First-principles data

Formula & Space group & System & Method & Theoretical largest eigenvalue gap in the neighborhood of the Fermi level [eV] & Theoretical ε(lowest unoccupied) − ε(highest occupied) [eV] & experimental value \\
\hline
B3Si & Imma & Au substituting for Si (site 1 of 2), 1 in 16 & HSE06 & 1.396 & 0.000 & undoped B3Si (Imma): band gap = 2.0 eV (diffuse reflectance) \\
BiSO & I4/mmm & neutral S vacancy, 30-atom cell & DD-RSH-CAM & 1.379 & 1.379 & - \\